Computed values

r2SCAN+rVV10 predicts that Zn2Ga2S5 (space group C2, no. 5) has a magnetic moment of 0.00 μB/atom.
r2SCAN meta-GGA gives a (10-11) slab of Zr6Ni7Sn6 (space group P3m1, no. 156) (without spin polarization) a surface energy of 1.90 J/m2.
r2SCAN meta-GGA predicts that V2ReN3 (space group P-6m2, no. 187) has a shear modulus of 157 GPa and a Young's modulus of 413 GPa.
DFT (PBEsol) gives Sc2Mg2Zr2Nb4CuAl9 (space group R-3m, no. 166) a volume of 17.2 Å³/atom.
r2SCAN meta-GGA predicts that Cs3PS4 (space group Pnma, no. 62) has a shear modulus of 6 GPa and a Young's modulus of 16 GPa.
HSE06 hybrid DFT gives Mo3SeF24 (space group Fm-3m, no. 225) a computed band gap of 5.87 eV.
HSE06 hybrid DFT gives NbVO4 (space group Pbcn, no. 60) a computed least direct gap of 1.93 eV, a density of 5.38 g/cm³ and an energy above competing phases of 54 meV/atom.
DFT (PBEsol) gives YbNiIn2 (space group Cmcm, no. 63) a formation energy of -0.41 eV/atom.
HSE06 hybrid DFT predicts that Rb2Ba22Si8O39 (space group P2/m) has a computed band gap of 4.00 eV.
r2SCAN+U predicts that Zn2Fe7O12 (space group I41/amd, no. 141) has a magnetic moment of 1.24 μB/atom.
r2SCAN meta-GGA predicts that Ba4GeP4 (space group P-43n) has a shear modulus of 23 GPa and a Young's modulus of 58 GPa.
r2SCAN meta-GGA gives Li3MgCd2Te3Br3 (space group Pmn21, no. 31) a formation energy of -1.20 eV/atom.
r2SCAN meta-GGA gives a (102) slab of Zn4PS2Cl (space group I-42m, no. 121) a surface energy of 0.55 J/m2.
r2SCAN meta-GGA predicts that a (10-10) slab of LiTa2B6 (space group P6/mmm, no. 191) has a work function of 4.17 eV.
HSE06 hybrid DFT predicts that Hf2N2Te (space group Immm, no. 71) has a computed band gap of 1.12 eV.
HSE06 hybrid DFT predicts that SrS2O7 (space group Pa-3, no. 205) has a computed band gap of 7.34 eV.
optB86b-vdW predicts that PbBi2O4 (space group P21, no. 4) has a computed band gap of 1.53 eV.
HSE06 hybrid DFT gives Na2BaHgTe2 (space group P-3m1, no. 164) a computed least direct gap of 1.65 eV.
r2SCAN meta-GGA predicts that PdPb2 (space group I4/mcm, no. 140) has a shear modulus of 19 GPa and a Young's modulus of 53 GPa.
r2SCAN+rVV10 gives Li4MgSiTe4I2 (space group C222, no. 21) a density of 3.82 g/cm³, an energy above competing phases of 30 meV/atom and a cohesive energy of 3.09 eV/atom.
r2SCAN meta-GGA gives KMg3AsTe2 (space group P63/mmc, no. 194) a density of 3.43 g/cm³, an energy above competing phases of -10 meV/atom and a cohesive energy of 2.96 eV/atom.
r2SCAN meta-GGA predicts that Ba4Nd2Cu5TaO14 (space group P4/mbm, no. 127) (remark: 4f moments left out) has a magnetic moment of 0.00 μB/atom.
r2SCAN+rVV10 gives ordered Mg0.25Cd0.75S (space group P-43m, no. 215) a binding energy of a hydrogen-like donor of 45.7 meV, an orbital radius of a hydrogen-like donor of 19.5 Å and a static permittivity that screens a point charge of 8.1.
r2SCAN meta-GGA gives a (10-14) slab of GdSi62P (space group R3m, no. 160) (remark: may be polar) a surface energy of 1.39 J/m2.
HSE06 hybrid DFT gives GaAsS4 (space group I-4) a computed band gap of 2.73 eV.
r2SCAN meta-GGA predicts that NbO2 (space group P21/c) has a volume of 11.7 Å³/atom. Experiment gives NbO2 (I41/a) a volume of 11.72 Å³/atom (diffraction).
r2SCAN meta-GGA gives Ta2Co3Si (space group P63/mmc, no. 194) (remark: the magnetic order is undecided) a largest atomic moment of 0.08 μB, a magnetisation of 0.06 T, a size of the spin polarisation at Fermi level of 12 % and a lead of parallel spins over the best other order of 0.0 meV per magnetic atom.
r2SCAN meta-GGA predicts that a (001) slab of FeCoBe2 (space group I4/mmm, no. 139) has a surface energy of 2.37 J/m2.
r2SCAN meta-GGA gives Sr8Fe8O23 (space group I4/mmm, no. 139) a density of 5.54 g/cm³, an energy above competing phases of 2 meV/atom, a cohesive energy of 5.31 eV/atom and a states at Fermi level of 0.08 per eV per atom.
r2SCAN+rVV10 gives Mg8MoCd7Sn16As32 (space group P-4, no. 81) a shear modulus of 24 GPa and a Young's modulus of 64 GPa.
r2SCAN meta-GGA gives Ni3Nb7O20 (space group P-1) (remark: the magnetic order is undecided) a magnetisation of 0.07 T and a lead of parallel spins over the best other order of 0.0 meV per magnetic atom.
r2SCAN meta-GGA predicts that Sr4Ru2TaWO12 (space group P-1) has a volume of 12.5 Å³/atom.